First-principles data

compound; space group; experiment; functional; result
russellite BWO; -; -; HSE; calculated VBM–CBM gap 3.37 eV
Pt2SeTe2; R-3m; -; r2SCAN+rVV10; "Pt 5d partial density of states at the Fermi level per eV per Pt atom 0.18; Te 5s partial density of states at the Fermi level per eV per Te atom 0.015; Te 5p partial density of states at the Fermi level per eV per Te atom 0.35; Se 4p partial density of states at the Fermi level per eV per Se atom 0.13"
CuMnTaO6; P42nm; -; r2SCAN+U; volume per atom 10.2 Å3/atom
Ag3Au4; I4/mmm; -; r²SCAN; shortest Ag–Au distance 2.85 Å
P7Ru12Zn2; P-6; -; r²SCAN; volume per atom 13.7 Å3/atom
AsTe5; Cmmm; -; r2SCAN+rVV10; ΔE_f 0.08 eV atom⁻¹
AlNb6Te; Pm-3; -; r²SCAN; "mean Bader effective charge Q_B of Nb 0.21 e; mean Bader effective charge Q_B of Al -0.03 e; mean Bader effective charge Q_B of Te -1.23 e"
AgZnSn; I4/mmm; -; r²SCAN; "Ag 4d partial density of states at the Fermi level per eV per Ag atom 0.034; Zn 3d partial density of states at the Fermi level per eV per Zn atom 0.004; Sn 5s partial density of states at the Fermi level per eV per Sn atom 0.070; Sn 5p partial density of states at the Fermi level per eV per Sn atom 0.38"
C15Dy12Mn5; P-62m; -; r²SCAN; "occupation n_5d per Dy atom 2.0; occupation n_3d per Mn atom 5.7; occupied Mn 3d band center relative to the Fermi level -2.63 eV; occupation n_2p per C atom 3.2; occupied C 2p band center relative to the Fermi level -3.57 eV"
GaMn3Zr2; R-3m; -; r²SCAN; net magnetic moment μ 0.00 μB per atom
CdSbO2I; P21/m; -; r²SCAN; "mean Bader effective charge Q_B of Cd 1.20 e; mean Bader effective charge Q_B of Sb 1.89 e; mean Bader effective charge Q_B of O -1.28 e; mean Bader effective charge Q_B of I -0.53 e"
CaCuSi2; Cmcm; -; r²SCAN; "lightness in the CIE L*a*b* color space 73; a* 2; CIELAB yellow-blue coordinate b* -1; colour coordinate C* (CIELAB) 2"
HgPo; Fm-3m; -; r2SCAN+rVV10; "lightness in the CIE L*a*b* color space 88; a* -2; CIELAB yellow-blue coordinate b* -5; colour coordinate C* (CIELAB) 5"
ZnSn(BO3)2; R-3; -; r²SCAN; "elastic stiffness constant C11 352 GPa; elastic stiffness constant C12 133 GPa; elastic stiffness constant C13 100 GPa; elastic stiffness constant C33 212 GPa; elastic stiffness constant C44 57.2 GPa; elastic stiffness constant C14 14.5 GPa"
C7H11NO8Sr; P-1; -; r2SCAN+rVV10; "hole effective mass at 18 degrees from the crystallographic a direction 5.5 mₑ; effective mass of holes in a direction inclined at 15° to [1−10] 16 mₑ; hole effective mass m_h* at 12° from the (001) normal 27 mₑ"
KSrCrO4; Pnma; -; r2SCAN+U shifted to the HSE06 gap; "index of refraction for a-polarized light (589 nm) 1.94; index of refraction along b at a wavelength of 589 nm 2.00; refractive index for 589 nm light polarised parallel to the c-axis 1.95"
NaLuZn2F8; I422; -; r2SCAN with spin–orbit coupling; "spin splitting ΔE_VB 8 meV; linear spin-splitting coefficient for holes 0.08 eV Å; spin-orbit-induced spin splitting in the conduction band 0.00 meV"
La5Ag3; P63/mcm; -; r²SCAN; g(E_F) 1.15 per eV per atom
C18H20Br2N4O6; P-1; -; r2SCAN+rVV10; "DOS effective mass m_d* of the conduction band 5.8 mₑ; effective density of states at the conduction band edge at room temperature 3.5e+20 per cm³; energy of the next conduction band above the lowest one 0.24 eV; effective hole mass 12 mₑ; hole DOS effective mass 9.3 mₑ; effective valence band density of states (300 K) 7.1e+20 per cm³"
Ba5Ge3; P4/ncc; -; r²SCAN; "optical reflectivity R at 450 nm 43 %; optical reflectivity R at 550 nm 45 %; optical reflectivity R at 633 nm 43 %; optical reflectivity R at 650 nm 43 %"
F4Fe3O2; C2/m; -; r2SCAN+U shifted to the HSE06 gap; "index of refraction along b at a wavelength of 589 nm 1.80; refractive index (589 nm, nearly ⊥ ab plane) 2.02; refractive index at 589 nm in a direction 5° from the a axis 2.16"
Ca4ScSe5; I4/mmm; -; r2SCAN+rVV10; "absorption cross section per unit volume of a small sphere in water from 400 to 700 nm 0.93 μm²/μm³; absorption cross section per unit volume of a small sphere in water from 700 to 1350 nm 9.3 μm²/μm³"
WTe2; R3m; WTe2 (1T' monolayer, Pmn21): band gap = 0.06 eV (monolayer, film, doped, ARPES); r2SCAN+rVV10; calculated VBM–CBM gap 1.06 eV
AuO6ScSr2; Fm-3m; -; r²SCAN; "DOS effective mass m_d* of the conduction band 4.8 mₑ; effective density of states at the conduction band edge at room temperature 2.6e+20 per cm³; energy of the next conduction band above the lowest one 0.00 eV; effective hole mass 2.8 mₑ; hole DOS effective mass 12 mₑ; effective valence band density of states (300 K) 1e+21 per cm³"